First-principles data

Crystal & Space group & Method & Remark & Result & experiment \\
\hline
magnesium zinc oxide (MgZnO2) & Pna21 & GGA-PBE & - & modulus of rigidity (G) 44 GPa; Young's modulus (Y) 118 GPa & - \\
YSiF7 & P21 & an optimally tuned hybrid (PBE-based) & - & tuned fraction of short-range exact exchange 43.7 %; WF spread Ω for the orbital used to tune the hybrid 0.66 Å² & - \\
LuBiO2Cl2 & P4mm & r²SCAN & - & calculated minimum direct energy gap 3.54 eV & - \\
Mn-Hg compound MnHg & P4/mmm & r²SCAN & - & volume 18.3 Å3/atom & volume 17.91 Å³/atom (diffraction) \\
BrF2 & C2 & HSE & - & calculated band-gap energy 3.62 eV & - \\
Mn6Li16SeO23 & Cm & r²SCAN+U & - & calculated density 3.58 g/cm3; ΔE vs. competing phases 56 meV per atom & - \\
NaFe2F6 & P-31c & r²SCAN+U & - & E_f -2.68 eV atom⁻¹ & - \\
praseodymium molybdenum carbide (Pr2MoC2) & P42/mnm & r²SCAN & 4f moments left out & magnetic moment per atom 0.00 μ_B/atom & - \\
Ni3GeBiS2 & R-3m & r²SCAN & - & calculated density 7.51 g/cm3; ΔE vs. competing phases 89 meV per atom; cohesive energy 3.98 eV atom⁻¹; density of states at the Fermi level 0.28 per eV per atom & - \\
rubidium nickel manganese chloride (Rb2NiMnCl6) & P4/mmm & r²SCAN+U+rVV10 & - & E_f -1.73 eV atom⁻¹ & - \\
lithium gadolinium tantalum oxide (LiGd2TaO6) & P21/c & GGA-PBE & - & E_f -3.09 eV atom⁻¹ & - \\
cesium monosilicide (CsSi) & C2/c & r²SCAN+rVV10 & - & magnetic moment per atom 0.00 μ_B/atom & - \\
potassium scandium indium telluride (KSc2InTe4) & P2/m & HSE & - & calculated band-gap energy 0.70 eV & - \\
Ba2AlWO6 & Fm-3m & r²SCAN & - & E_f -2.92 eV atom⁻¹ & - \\
Lu2Ti2BS3 & P-3m1 & GGA-PBE & - & volume 16.5 Å3/atom & - \\
Ba4OSeI4 & I222 & r²SCAN & - & volume 42.3 Å3/atom & - \\